{"compound": "MoCoCu₂", "space_group": "Amm2", "system": "+2% uniaxial strain along [100]", "method": "DFT (PBE)", "lattice constant a [Å]": 4.380, "lattice constant b [Å]": 5.123, "lattice constant c [Å]": 9.090, "density [g/cm³]": 9.183, "mean distance to the nearest neighbour [Å]": 2.531, "shortest distance from Co to its first shell of neighbours [Å]": 2.562}
{"compound": "Ag₃NiAl₄", "space_group": "R3", "method": "r²SCAN+rVV10", "remark": "doubtful: it includes the strain energy of another functional's geometry", "energy of formation [eV per atom]": -0.1}
{"compound": "Si₂GeO₆", "space_group": "C222", "system": "-1.6% biaxial strain in the (001) plane", "method": "PET-OMat-S (machine-learned potential)", "volume [Å³ per atom]": 15}
{"compound": "NbTiO₄", "space_group": "P4/mmm", "system": "+0.8% uniaxial strain along [001]", "method": "DFT (PBEsol)", "computed band gap [eV]": 0.0}
{"compound": "InPGe", "space_group": "P6₃/mmc", "method": "DFT (PBEsol)", "density [g/cm³]": 5.755, "mean distance to the nearest neighbour [Å]": 2.724, "lattice constant a [Å]": 4.337, "lattice constant c [Å]": 7.738, "mean distance from the P site to its 3 nearest neighbours [Å]": 2.504}
{"compound": "ZrTaSiGe", "space_group": "Pmm2", "system": "-0.5% biaxial strain in the (010) plane", "method": "DFT (PBEsol)", "longest distance from Zr to its first shell of neighbours [Å]": 3.177, "strain normal to the (010) plane [%]": 0.485}
{"compound": "Ti3MoSe8", "space_group": "P-6m2", "method": "GFN1-xTB (tight binding)", "remark": "doubtful: it relaxed to a cell whose proportions differ from the given one's by over 8%", "volume [Å³ per atom]": 20}
{"compound": "Ca₂LuTaO₆", "space_group": "P4/mmm", "method": "DFT (PBE)", "remark": "doubtful", "computed band gap [eV]": 1.6}
{"compound": "scheelite-type potassium pertechnetate", "system": "at 6 GPa", "method": "DFT (PBE)", "remark": "without LO-TO splitting", "top optical phonon [cm⁻¹]": 937}
{"compound": "WSbI", "space_group": "P-6m2", "method": "SevenNet-l3i5 (machine-learned potential)", "remark": "doubtful: it includes the strain energy of another functional's geometry", "energy of formation [eV per atom]": 0.4}
{"compound": "Co₂Ni₂SiGe₃", "space_group": "Pm", "method": "MACE-MPA-0 (machine-learned potential)", "bulk modulus [GPa]": 149}
{"compound": "SrSc₂HfO₆", "space_group": "Pmc2₁", "method": "MACE-MPA-0 (machine-learned potential)", "shear modulus (Hill average) [GPa]": 71.02, "Young's modulus (Hill average) [GPa]": 185.1, "Poisson's ratio (Hill average)": 0.303, "longitudinal speed of sound in a polycrystal [km/s]": 6.448, "transverse speed of sound in a polycrystal [km/s]": 3.429, "elastic Debye temperature [K]": 492.5}
{"compound": "Si8CGe7", "space_group": "Amm2", "system": "-1% uniaxial strain along [100]", "method": "DFT (PBE)", "density of states within about 0.4 eV of the Fermi level [states/eV per atom]": 0.060}
{"compound": "Cd₄Hg₂STe₅", "space_group": "P3m1", "method": "Stillinger-Weber (force field)", "lowest optical phonon at the zone centre (negative if imaginary) [cm⁻¹]": 23.33}
{"compound": "TaW₂Mo", "space_group": "C2/m", "system": "C2/m order with 44% unlike pairs", "method": "DFT (PBEsol)", "density of states within about 0.4 eV of the Fermi level [states/eV per atom]": 0.438}
{"compound": "ordered Mo₀.₅W₀.₅Se₂", "space_group": "P3̄m1", "method": "r²SCAN+D3(BJ)", "computed smallest direct gap [eV]": 1.336, "experiment": "Mo0.5W0.5Se2 (alloy, P63/mmc): smallest direct gap = 1.56 eV (optical absorption at room temperature)"}
{"compound": "W2Se3S", "system": "sheet", "method": "DFT (PBEsol)", "lattice constant a [Å]": 3.240, "lattice constant b [Å]": 5.608, "mean distance to the nearest neighbour [Å]": 2.461, "height between the outermost atoms [Å]": 3.400}
{"compound": "Co3NiTe4", "space_group": "P2/m", "method": "DFT (PBE)", "density [g/cm³]": 8.692, "mean distance to the nearest neighbour [Å]": 2.614, "lattice constant a [Å]": 5.287, "lattice constant b [Å]": 3.948, "lattice constant c [Å]": 6.827, "β of the conventional cell [°]": 90.08}
{"compound": "VTaSiN", "space_group": "R3m", "system": "at 1.5 GPa", "method": "DFT (PBE)", "density of states within about 0.2 eV of the Fermi level [states/eV per atom]": 0.885, "mean Fermi velocity [10⁵ m/s]": 3.061}
{"compound": "ZrVSiGe", "space_group": "Pmm2", "system": "-1.2% biaxial strain in the (001) plane", "method": "DFT (PBEsol)", "lattice constant a [Å]": 3.454, "lattice constant b [Å]": 3.880, "lattice constant c [Å]": 4.732, "density [g/cm³]": 6.360, "mean distance to the nearest neighbour [Å]": 2.622, "shortest distance from Ge to its first shell of neighbours [Å]": 2.613}
{"compound": "Ca₄SbNbS₈", "space_group": "C2/m", "method": "r2SCAN meta-GGA", "remark": "doubtful: the average over energy may be far from the value at the Fermi level itself, and can even change the other way", "density of states within about 0.4 eV of the Fermi level [states/eV per atom]": 0.182}
{"compound": "ordered In₀.₅Al₀.₅Sb", "space_group": "P4̄m2", "method": "DFT (PBE)", "computed smallest direct gap [eV]": 0.257}
{"compound": "monoclinic tungsten(VI) oxide", "space_group": "P2₁/c", "system": "+0.8% uniaxial strain along [001]", "method": "revTPSS", "remark": "doubtful: the cells may differ in a second way, such as a distortion that only some of them made, so their differences needn't come from the stated change", "hole mass (harmonic mean over directions) [m_e]": 1.608}
{"compound": "Pt₃Ni₂Ge₂Si₃", "space_group": "Cmmm", "method": "PBE+D3(BJ)", "density of states within about 0.2 eV of the Fermi level [states/eV per atom]": 0.407}